First-principles data

Ca15Ge8SiO32 (P1) by r²SCAN => ΔEf -2.8 eV atom⁻¹
(101) CuAu-type NiPt surface by r²SCAN (remark: on (101), O next to Ni and Pt, H to Pt) => final-state energy for H2O dissociation onto adjacent sites (r2SCAN) -0.41 eV
magnesium zirconium nitride Mg2Zr3N5 (Immm) by PBEsol => volume per atom 11 Å³/atom
Ra3(AsO4)2 (P-3m1) by r²SCAN => volume per atom 18 Å³/atom
ZrCoAl5 intermetallic (P4/mmm) by r²SCAN => density ρ 4.24 g/cm^3, energy above the lowest-energy combination of other phases -6 meV atom⁻¹, atomization energy per atom 4.55 eV atom⁻¹, electronic density of states at the Fermi level N(EF) 0.29 per eV per atom
Al3MoO6 (P21/m) by r2SCAN+U => shear modulus G 83 GPa, Young's modulus 218 GPa
cadmium beryllium telluride CdBe4Te5 (P21) by r2SCAN+rVV10 => net magnetization 0.0 μB/atom
magnesium zinc sulfide Mg4ZnS5 (P2/m) by r2SCAN+rVV10 => density ρ 3.00 g/cm^3, energy above the lowest-energy combination of other phases 55 meV atom⁻¹, atomization energy per atom 3.93 eV atom⁻¹
NaCa7Cu6O12Cl4 (Amm2) by r2SCAN+rVV10 => density ρ 4.23 g/cm^3, energy above the lowest-energy combination of other phases 28 meV atom⁻¹, atomization energy per atom 4.80 eV atom⁻¹, electronic density of states at the Fermi level N(EF) 0.11 per eV per atom
Ga3Si4S3 (P3m1), H_{i} by the study of a defect (r2SCAN+rVV10, against HSE06's band edges) => defect formation energy for a midgap Fermi level, minimized over the allowed atomic chemical potentials 1.51 eV
α-lithium aluminum oxide by r²SCAN => density ρ 3.42 g/cm^3, energy above the lowest-energy combination of other phases -82 meV atom⁻¹, atomization energy per atom 5.68 eV atom⁻¹; vs observed: density 3.401 g/cm³ (α)
nickel indium oxide Ni2In2O7 (Fd-3m), element: O by r2SCAN+U => formation energy of a surface O vacancy 1.73 eV
double perovskite Ba2MgMoO6 by HSE06 => computed minimum direct band gap 3.51 eV; vs observed: band gap 2.7 eV (powder, diffuse reflectance)
Sr3SiO5 (P4/ncc) by r2SCAN+rVV10 => ⟨γ⟩_Wulff 1.27 J/m2, proportion of the equilibrium particle surface occupied by the dominant facet type 46 %, ECS flatness 1, degree of elongation of the equilibrium particle shape 1.21, Wulff shape sphericity Ψ 0.94, E_f of a 5 nm nanoparticle -3.142 eV atom⁻¹
Al18AsN17 (Fmm2) by r2SCANh => computed band gap 2.3 eV
RuZnSn intermetallic (Cmcm), (001) surface by the study of a molecule's splitting in DFT (r2SCAN, on a path from the gas that only a learned potential relaxed) (remark: on (001)) => r2SCAN activation energy for H2 dissociation from the gas phase 0 eV
(010) germanium selenide surface (Cc) by r2SCAN+rVV10 => γ_surf 0.4 J/m2
CdGa7Al7PbAs16 (C2) by HSE06 => density ρ 4.81 g/cm^3, energy above the lowest-energy combination of other phases 30 meV atom⁻¹
nickel cobalt nitride NiCoN (P4/mmm), elements: metals by r²SCAN => lowest formation energy of an AB + BA antisite defect pair 0.16 eV
SrMg2Pt2 (I4/mmm), elements: metals by r²SCAN => lowest formation energy of an AB + BA antisite defect pair 1.94 eV
Co3RuAl4 intermetallic (Im-3m) by r²SCAN => K0 205 GPa
titanium gold nitride Ti4Au4N3 (P4/mmm) by r²SCAN (remark: the magnetic order is undecided) => site magnetic moment (max.) 0.86 μB, volume magnetization μ0M 0.00 T, abs((N_↑ − N_↓)/(N_↑ + N_↓)) at EF 0.00 %, E(lowest non-FM order) − E(FM) -3 meV per magnetic atom
Sr2Ru2O7 (Fd-3m), (111) surface by r²SCAN => γ_surf 0.9 J/m2
Zn4PSe2I (I-42m) by r²SCAN => net magnetization 0.0 μB/atom
Ba2Ir intermetallic (P-3m1) by r2SCAN+rVV10 => ΔEf -0.1 eV atom⁻¹
titanium tantalum sulfide TiTa2S9 (P21/m) by r2SCAN+rVV10 => density ρ 5.30 g/cm^3, energy above the lowest-energy combination of other phases 18 meV atom⁻¹, atomization energy per atom 5.12 eV atom⁻¹, electronic density of states at the Fermi level N(EF) 0.12 per eV per atom
potassium magnesium oxide K2MgO2 (Ibam) by HSE06 => ΔEf -1.7 eV atom⁻¹
SrY6ThON7 (P4/mmm) by r2SCAN+rVV10 => ΔEf -2.1 eV atom⁻¹
(114) V3WRe4OsAl surface (I4/mmm) by r²SCAN => γ_surf 3.6 J/m2
barium titanium oxide Ba2Ti3O8 (Cmmm) by r²SCAN => density ρ 5.68 g/cm^3, energy above the lowest-energy combination of other phases 63 meV atom⁻¹, atomization energy per atom 6.48 eV atom⁻¹; vs observed: Ba2Ti3O8 (phase not stated): density 5.91 g/cm³
GeWO5 (P4/n) by r²SCAN => computed band gap 3.7 eV
VIr4Be3 intermetallic (Pmmn) by r²SCAN => net magnetization 0.0 μB/atom